## BaLa2O5Zn (I4/mcm)
r²SCAN results
V/N: 15 Å3/atom
measured: volume 15.38 Å³/atom (diffraction)

## Ni9O10Zn (P-1)
r2SCAN+U results
principal component of the electric field gradient at the zinc site: -0.154 ×10²¹ V/m²
EFG asymmetry parameter η at the Zn site: 0.39
magnitude of e²qQ/h at the Zn site: 0.453 MHz
highest NQR transition frequency for Zn: 0.132 MHz

## C8H6BrN3S (P21/c)
r2SCAN+rVV10 results
average volume of carbon atoms by Bader partitioning: 10.1 Å³
average volume of hydrogen atoms by Bader partitioning: 5.4 Å³
average volume of nitrogen atoms by Bader partitioning: 14.5 Å³
average volume of sulfur atoms by Bader partitioning: 25.4 Å³
average volume of bromine atoms by Bader partitioning: 35.9 Å³

## Au2Pd8Y (C2/m)
r²SCAN results
DOS at E_F: 0.65 per eV per atom

## MgSr2Te3 (Pnma)
HSE results
calculated minimum direct band gap: 2.43 eV
calculated band gap including spin-orbit coupling: 2.20 eV
calculated min. direct gap (incl. SOC): 2.20 eV

## BaCaF7Fe (P2/c)
r2SCAN+U results
band gap pressure coefficient: -10.5 meV/GPa
calculated dE_g/d ln V: 0.67 eV
calculated volume deformation potential of the minimum direct band gap: 0.67 eV
volume dependence of the magnetic moment, ∂ln m/∂ln V: 0.00
B: 63.5 GPa

## Cu8In3Mg (R3m)
r²SCAN results
Cu 3d electron count per atom (filled states): 9.8
occupied Cu 3d band center relative to the Fermi level: -3.01 eV
In 5s electron count per atom (filled states): 1.3
occupied In 5s band center relative to the Fermi level: -5.83 eV
In 5p electron count per atom (filled states): 2.6
occupied In 5p band center relative to the Fermi level: -3.69 eV

## SRO (R-3c), 99Ru Mössbauer spectrum
r²SCAN results
Ru Mössbauer shift δ (w.r.t. Ru metal): -0.33 mm/s
Ru quadrupole coupling constant: -0.07 mm/s
principal component of the electric field gradient at the ruthenium site: -0.88 ×10²¹ V/m²
EFG asymmetry parameter η at the Ru site: 0.00

## Bi2BrO4Tl (P4/mmm)
r²SCAN results
first-neighbor distance r(Bi–O): 2.23 Å
first-neighbor distance r(Tl–O): 2.39 Å
first-neighbor distance r(Bi–Br): 3.49 Å

## Cr4MnNb5 (P4/mmm)
r²SCAN results
real permittivity ε′ at 633 nm: 12
Im(ε) at 633 nm: 31

## Y2Rh3IrGa4 (P-4m2)
r²SCAN results
imaginary part of the dielectric constant due to interband transitions at 0.5 eV: 63
imaginary part of the dielectric constant due to interband transitions at 0.75 eV: 43
imaginary part of the dielectric constant due to interband transitions at 1 eV: 39
imaginary part of the dielectric constant due to interband transitions at 1.25 eV: 29
imaginary part of the dielectric constant due to interband transitions at 1.5 eV: 27
imaginary part of the dielectric constant due to interband transitions at 2 eV: 16

## Sr2PtO4 (I41/acd)
r²SCAN results
calculated minimum direct band gap: 0.92 eV
calculated band gap including spin-orbit coupling: 0.82 eV

## C2H12Cl2N8O10Sr (P-1)
r2SCAN with spin–orbit coupling results
spin splitting of the valence band: 0.00 meV
valence-band linear Rashba/Dresselhaus spin-splitting coefficient: 0.00 eV Å
SOC-induced conduction-band spin splitting: 0.00 meV
conduction-band spin-splitting coefficient α: 0.00 eV Å

## Ce4ReBr5 (C2/m)
r2SCAN+U results
Br 4p electron count per atom (filled states): 5.3
occupied Br 4p band center relative to the Fermi level: -5.25 eV

## AcMo2O7Rb (P4/mmm)
HSE results
size of the largest magnetic moment inside any molybdenum atomic sphere: 0.39 μB

## MgPtSm (P-62m)
r²SCAN results
average volume of samarium atoms by Bader partitioning: 19.8 Å³
average volume of magnesium atoms by Bader partitioning: 7.3 Å³
average volume of platinum atoms by Bader partitioning: 38.7 Å³

## Hf3TaV8 (P3m1)
r²SCAN results
principal component of the electric field gradient at the tantalum site: -0.91 ×10²¹ V/m²
EFG asymmetry parameter η at the Ta site: 0.00
magnitude of e²qQ/h at the Ta site: 69.5 MHz
highest NQR transition frequency for Ta: 14.9 MHz

## AgSi23 (Pm-3n)
r²SCAN results
average Ag Bader charge: 0.17 e
average Si Bader charge: -0.01 e

## GeSeTe (C2/m)
HSE results
calculated electronic band gap: 0.0 eV

## GeLuS3Tl (P21/m)
r2SCAN+rVV10 results
K/G: 1.81
longitudinal elastic wave velocity (v_l): 3.21 km/s
sound velocity v_T (shear mode): 1.81 km/s
Debye sound velocity v_D: 2.01 km/s
Debye temperature: 204 K
minimum lattice thermal conductivity κ_min: 0.44 W/m-K

## breathing pyrochlore Cr4CuInS8
r²SCAN results
valence-band separation E_v1 − E_v2 within the VBM spin channel: 0.00 eV

## Co4HfSn (F-43m)
r²SCAN results
real permittivity ε′ at 633 nm: -0.29
Im(ε) at 633 nm: 35

## InS6Sb3 (Cmc21)
r2SCAN+rVV10 results
electron mass parallel to the a-axis: 0.37 m0
electron effective mass along c: 0.77 m0
electron effective mass m_e* along the b direction: 3.4 m0

## Ca2LiPaTe4 (P2/m)
HSE results
calculated electronic band gap: 0.0 eV